Simulation summary

formula & space group & case & expt. & theory & remark & calculated E$_{gap}$ [eV] \\
\hline
Pt$_2$Si & I4/mmm & +0.75% uniaxial strain parallel to [100] & - & PBEsol & - & 0.00 \\
HfSiC$_2$ & P3m1 & - & - & PBE0 & - & 2.63 \\
ZnMgO$_2$ & P4/mmm & under biaxial strain of +2.4% in the (001) plane, other dimensions fixed & Mg0.5Zn0.5O (alloy): band gap = 4.5 eV (film, metastable solid solution) & AM05 & - & 1.35 \\
BeCdSSe & R3m & - & - & PBE & - & 1.97 \\
zinc blende ZnO & - & - & band gap = 3.27 eV (zinc blende) & PBE0 & - & 3.08 \\
TiMoN2 & Imm2 & -2.4% biaxial strain in the (001) plane, other dimensions held & - & r²SCAN & doubtful: the gap is so narrow that the bands may be crossed or inverted & 0.12 \\
antifluorite Li2Te & Fm-3m & at 4.5 GPa & - & PBEsol & - & 2.13 \\
alpha-B & R$\bar{3}$m & - & B (phase not stated): band gap = 1.55 eV (298 K) & HSE06@PBE & - & 1.89 \\
LiRbSe & P4/nmm & - & - & PBEsol0 & - & 4.04 \\
wurtzite SiC & - & under biaxial strain of +0.8% in the (0001) plane & unstrained SiC (P63mc): band gap = 3.33 eV (optical) & GFN1-xTB (tight binding) & - & 2.77 \\
AlCuPt$_2$ & I$\bar{4}$m2 & - & - & AM05 & - & 0.00 \\
TiSi3C4 & P-4m2 & - & - & GFN1-xTB (tight binding) & - & 0.76 \\
NbW3 & P4/mmm & - & - & WC & - & 0.00 \\
Re & Fm$\bar{3}$m & - & Re (P63/mmc): band gap = 0 eV (a metal, no gap) & MS2 & - & 0.00 \\
zinc blende InSb & F$\bar{4}$3m & - & band gap = 0.23 eV (zinc blende, literature experimental data extrapolated to 0 K) & r2SCANh & - & 0.58 \\
C & Fd$\bar{3}$m & - & band gap = 5.5 eV (diamond, 298 K) & rev-vdW-DF2 & - & 4.17 \\
B3 AlAs & - & +1.6% uniaxial strain parallel to [001] & unstrained AlAs (zincblende, F-43m): band gap = 2.15 eV (298 K) & revPBE & - & 1.51 \\
rhombohedral NaN$_3$ & - & - & - & HSE06@PBE & - & 5.29 \\
NiCl & Fm$\bar{3}$m & - & - & PBEsol & - & 0.00 \\
InGa2PSb2 & I-4m2 & on the lattice of InGa2PAs2 & - & r2SCAN+D4 & - & 0.32 \\
antiperovskite MgCNi$_3$ & - & - & band gap = 0 eV (perovskite, a metal, no gap) & AM05 & - & 0.00 \\
cubic ZnS & - & - & band gap = 3.7 eV (295 K, optical transmission) & GW (G0W0@PBE) & - & 3.37 \\
LiKSe & P4/nmm & in the KLiTe lattice & - & GW (G0W0@PBEsol) & - & 3.29 \\
HgBeS$_2$ & R3m & +3.6% uniaxial strain parallel to [0001] & - & HSE06@PBE & - & 1.47 \\
cubic ZnSe & - & -1% uniaxial strain parallel to [111] & unstrained ZnSe (zincblende, F-43m): band gap = 2.7 eV (298 K) & HSE06@PBE & - & 2.36 \\
dolomite MgCaC$_2$O$_6$ & - & - & - & r²SCAN & - & 5.81 \\
Ag$_2$CuCo & Fm$\bar{3}$m & - & - & PW91 & - & 0.00 \\
GaSrSiH & P3m1 & under biaxial strain of +1% in the (0001) plane & - & PBE0@PBE & - & 1.33 \\
Al$_3$P$_2$Sb & P3m1 & - & - & WC & - & 0.18 \\
ScAlN2 & P-4m2 & +2% biaxial strain in the (001) plane & - & HSE03 & - & 3.12 \\
rock-salt NaF & Fm-3m & - & band gap = 11.9 eV & PBEsol & - & 6.12 \\
wurtzite MgS & P63mc & - & - & vdW-DF-cx & - & 3.43 \\